compound  space group  expt.  functional  result
GdMg2Ag  Fm-3m  -  DFT-r2SCAN  shear modulus 21.2 GPa; Young's modulus E 55.8 GPa; Poisson ratio 0.31; ρ<sub>calc</sub> 5.92 g/cm3; incompressibility K 50.1 GPa; universal elastic anisotropy (A<sub>U</sub>) 0.43
Ti3NbPt12  P4/mmm  -  DFT-r2SCAN  400–700 nm absorption cross section per volume of a sphere in water in the small-particle limit 5.8 μm²/μm³; 700–1350 nm absorption cross section per volume of a sphere in water in the small-particle limit 2.6 μm²/μm³
CsCeIn2Cl6  R3, #146  -  r2SCAN+U  Ce magnetic moment 0.99 Bohr magnetons
hexagonal ILi  -  ILi (P63mc): optical gap 6.12 eV (film, exciton spectrum)  DFT-HSE06  calculated smallest direct gap 5.48 eV; calculated electronic band gap E<sub>g</sub> with SOC included 5.12 eV; calculated SOC-corrected minimum direct gap 5.12 eV
RbNaInI3  P21/m  -  r2SCAN+rVV10  energy above hull (E<sub>hull</sub>) 65 meV/atom; cohesive energy E<sub>c</sub> 2.66 eV atom⁻¹; ρ<sub>calc</sub> 4.00 g/cm3; heat of formation with spin-orbit effects included -1.156 eV atom⁻¹
F<sub>6</sub>MnPt  R-3  -  r2SCAN+U shifted to the HSE06 gap  ordinary refractive index at 589 nm 1.86; n (E ∥ c, λ = 589 nm) 1.93
ScZn<sub>8</sub>Zr<sub>3</sub>  R3m  -  DFT-r2SCAN  mean atoms-in-molecules (AIM) basin volume for Sc 12.3 Å^3; mean atoms-in-molecules (AIM) basin volume for Zr 17.3 Å^3; mean atoms-in-molecules (AIM) basin volume for Zn 16.9 Å^3
AgS<sub>3</sub>SbSr  P2<sub>1</sub>/m  -  DFT-r2SCAN  conduction-band effective mass along b 0.17 m₀; electron effective mass at 3° from the a axis 0.59 m₀; electron effective mass along a direction 3° from the reciprocal axis c* 6.7 m₀
As<sub>2</sub>CsS<sub>7</sub>Y  C2  -  r2SCAN+rVV10  calculated smallest direct gap 1.89 eV
Pd<sub>2</sub>ScTi  Fm-3m  -  DFT-r2SCAN  unscreened Drude plasma energy 3.79 eV; lowest bare plasma energy over all polarisations 3.69 eV; lowest plasmon energy 10.92 eV; plasmonic quality factor −ε<sub>1</sub>/ε<sub>2</sub> at 633 nm 1.3; solar absorptance of an opaque sample 38 %; visible light transmittance of a 10 nm film 62 %
Co<sub>4</sub>RhTi<sub>5</sub>  P4/mmm  -  DFT-r2SCAN  shear modulus 84.0 GPa; Young's modulus E 216 GPa; Poisson ratio 0.29; ρ<sub>calc</sub> 7.04 g/cm3; incompressibility K 169 GPa; universal elastic anisotropy (A<sub>U</sub>) 0.01
B<sub>7</sub>Co<sub>3</sub>IO<sub>13</sub>  R3c  -  r2SCAN+U  electron DOS effective mass 18 m₀; N<sub>c</sub> at 300 K 1.9e+21 per cm³; energy difference from the first conduction band to the next with the same spin 0.00 eV; effective mass of a hole (m*<sub>h</sub>) 9.1 m₀; effective hole mass for density of states calculations 14 m₀; effective DOS N<sub>v</sub> (T = 300 K) 1.3e+21 per cm³